Simulation summary

Compound  Symmetry  System  measured  Theory  Remark  Calculated electronic band gap [eV]
rutile HfO2  P42/mnm  -  HfO2 (monoclinic, P21/c): band gap = 6.0 eV (approximate)  revPBE  -  4.05
ordered Cd$_{0.5}$Zn$_{0.5}$Te  P$\bar{4}$m2, no. 115  -  -  GW (G₀W₀@PBE)  -  1.69
ordered Hf$_{0.5}$Zr$_{0.5}$O$_{2}$  P$\bar{4}$m2, no. 115  ε$_{biax}$ = -1.5% in the (001) plane  -  r2SCAN  -  4.83
ordered GaAs$_{0.5}$Sb$_{0.5}$  R3m, no. 160  ε = +4.5% along [0001], all other strain components zero  unstrained GaAs0.5Sb0.5 (alloy, F-43m): band gap = 0.81 eV  PBE  -  0.00
Cd4Se3S  P-43m  +1% biaxial strain in the (001) plane, other dimensions held  -  HSE06@PBE  -  1.32
Ag$_{4}$BeO$_{6}$  R$\bar{3}$m, no. 166  -  -  PBEsol  -  0.00
FeSi-type OsSi  -  -  band gap = 0.34 eV (cubic FeSi type, 300 K)  HSE06@PBE  -  0.97
MnO2  P42nm  -  MnO2 (β, P42/mnm): band gap = 0.26 eV  HSE06  -  2.29
Ba$_{2}$F$_{2}$Mn$_{2}$OSe$_{2}$  I4/mmm, no. 139  FM spin arrangement  -  HSEsol  doubtful: the step to a band edge, which was taken from another method's bands, may not hold here  2.32
Cu$_{3}$NbS$_{2}$Se$_{2}$  Cmm2, no. 35  -  -  r2SCAN  -  1.63
GaSb  F$\bar{4}$3m, no. 216  constrained to the InSb lattice  unstrained GaSb (sphalerite, F-43m): band gap = 0.72 eV (at Γ)  PBEsol  -  0.00
S$_{4}$Se$_{4}$Sn$_{3}$Ti  P3m1, no. 156  ε$_{biax}$ = +0.75% in the (0001) plane  -  GLLB-SC  -  0.72
Ge$_{2}$N$_{4}$Si  R3m, no. 160  ε$_{biax}$ = -0.75% in the (0001) plane  -  PBE+D3  -  1.88
BeHgS$_{4}$Zn$_{2}$  P3m1, no. 156  -  -  HSE06@PBE  -  2.00
M'-O$_{4}$TaY  P2/c, no. 13  -  optical gap = 5.1 eV (at an unstated temperature, from absorption and luminescence, on a powder)  r2SCAN  -  4.50
S$_{2}$Sn  -  freestanding sheet  -  HSE06  -  2.46